Calculated properties

Calculations on ZnSn$_2$F$_6$ (Immm, #71) with GLLB-SC (remark: doubtful) yield a directionally averaged hole effective mass (harmonic mean) of 3.013 m_e.

With DFT (PBE), we obtain for cubic strontium titanium trioxide a lattice parameter a of 3.941 Å, a crystal density of 4.977 g/cm3, a mean nearest-neighbour distance of 2.134 Å, a smallest first-neighbour distance of strontium of 2.787 Å and a longest center-to-vertex distance in the Sr coordination polyhedron of 2.787 Å. In the lab, it shows a = 3.904 Å (cubic perovskite, 300 K, X-ray diffraction) and a density of 5.13 g/cm³ (synthetic).

Calculations on HgZnMgTe$_3$ (Imm2, #44) (-1% biaxial strain in the (001) plane) with r2SCAN meta-GGA yield a directionally averaged hole effective mass (harmonic mean) of 0.245 m_e, a strain energy per atom of 0.970 meV/atom and a half-trace of the in-plane stress tensor (compression negative) of -0.471 GPa.

Calculations on FeNi (Pmmn, #59) (-1% biaxial strain in the (001) plane) with DFT (PBEsol) yield a lattice parameter a of 2.479 Å, a unit cell dimension b of 3.368 Å, a lattice parameter c of 5.120 Å, a crystal density of 8.897 g/cm3, a mean nearest-neighbour distance of 2.423 Å and a smallest first-neighbour distance of iron of 2.423 Å. In the lab, unstrained FeNi (tetrataenite, P4/mmm) shows a density of 8.28 g/cm³.

Calculations on CaF2 (Fm-3m) (-1% biaxial strain in the (001) plane) with GW (G0W0 from PBE) yield a theoretical E$_g$^dir of 10.95 eV. When unstrained CaF2 (Fm-3m) is measured, the smallest direct gap is 12.1 eV (far-UV reflectance).

Calculations on TlAgZrMg (F$\bar{4}$3m, #216) with DFT (PBE) yield an E$_f$ of -0.04 eV per atom.

With SevenNet-l3i5 (machine-learned potential), we obtain for CrTa$_3$O$_8$ (Immm, #71) (remark: without LO-TO splitting) a highest optical phonon frequency at Γ of 697 cm^-1.

With GFN1-xTB (tight binding), we obtain for Si$_2$CGe (Cm, #8) (+1% biaxial strain in the (001) plane) (remark: doubtful: the gap is so narrow that the bands may be crossed or inverted) a theoretical E$_g$^dir of 0.249 eV.

Calculations on CuAl$_2$ (P$\bar{3}$m1, #164) (+1.5% uniaxial strain along [1-100], other dimensions held) with DFT (PBEsol) yield an average DOS within approximately ±0.2 eV of the Fermi level of 0.244 states/eV per atom, an average Fermi velocity of 10.03 10⁵ m/s, a strain energy per atom of 1.298 meV/atom and a uniaxial stress (tension positive) of 2.199 GPa.

Calculations on Ruddlesden-Popper Sr2SnO4 (I4/mmm) with GLLB-SC yield a theoretical band gap of 5.55 eV. In the lab, Sr2SnO4 (Cmce) shows an optical gap of 4.6 eV (roughly, at an unstated temperature, by optical absorption).

Calculations on In$_4$PAs$_3$ (P3m1, #156) with DFT-LDA (remark: without LO-TO splitting) yield a highest optical phonon frequency at Γ of 316 cm^-1.

Calculations on ScGaO$_3$ (R$\bar{3}$c, #167) with DFT (PBEsol) yield a bulk modulus K of 156 GPa.